compound & symmetry & system & experiment & functional & remark & result \\
\hline
orthorhombic LuTaGe$_4$ & Amm2, orthorhombic & - & - & PBEsol & doubtful: it relaxed to a cell whose proportions differ from the given one's by over 8% & B$_0$ 111 GPa \\
rhombohedral YZrPSe & R3m, rhombohedral & - & - & PBEsol & - & intrinsic resistivity at 300 K 48.0 uOhm cm \\
orthorhombic ordered Mg$_{0.2}$Cd$_{0.4}$Zn$_{0.4}$S & Imm2, orthorhombic & - & - & r2SCAN & - & softest optical mode frequency at q = 0 (negative if unstable) 43.23 cm⁻¹; ε$_∞$ (isotropic average) 5.084; long-wavelength refractive index n$_∞$ averaged over polarisation directions 2.255 \\
tetragonal Pd$_7$Pb & I4/mmm, tetragonal & - & - & LDA (VWN) & - & density of states N(E) averaged over approximately E$_F$ ± 0.2 eV 1.300 states/eV per atom \\
fluorite-type PtSn2 & Fm-3m & +1.2% biaxial strain in the (110) plane & - & PBEsol & - & softest optical mode frequency at q = 0 (negative if unstable) 119.9 cm⁻¹ \\
monoclinic GeTaSi$_2$C$_3$Sn & Cm, monoclinic & - & - & r2SCAN-L & - & density of states N(E) averaged over approximately E$_F$ ± 0.2 eV 0.366 states/eV per atom \\
Ca3IrAl3Si2 & P-62m & - & - & r2SCAN & - & heat of formation -0.61 eV/atom \\
TiPtS3Se & P3m1 & - & - & MS0 & doubtful: it includes the strain energy of another functional's geometry & heat of formation -0.89 eV/atom \\
4H-SiC & P63mc & - & SiC (R3m): volume = 10.33 Å³/atom (diffraction) & PET-OMAD-S+D3(BJ) (machine-learned potential) & - & average volume per atom 10.2 Å3/atom \\
MgZn5S5Se & P3m1 & - & - & PBEsol & - & elastic modulus C$_{13}$ 43.83 GPa; elastic modulus C$_{33}$ 130.6 GPa; elastic modulus C$_{44}$ 23.76 GPa; Hill-averaged Poisson ratio 0.321; longitudinal sound speed in the polycrystalline material 5.241 km/s; transverse wave speed c$_T$ in a polycrystalline solid 2.691 km/s \\
tetragonal CdGe$_4$Te$_5$ & I4/mmm, tetragonal & - & - & PET-OMat-S (machine-learned potential) & without LO-TO splitting & ω$_{max}$(Γ) 128 cm⁻¹ \\
beta-tellurium trioxide & - & under 4 GPa & - & r2SCAN & - & elastic modulus C$_{44}$ 195.1 GPa; Hill-averaged Poisson ratio 0.151; longitudinal sound speed in the polycrystalline material 6.734 km/s; transverse wave speed c$_T$ in a polycrystalline solid 4.318 km/s; Debye characteristic temperature from elastic data 633.2 K \\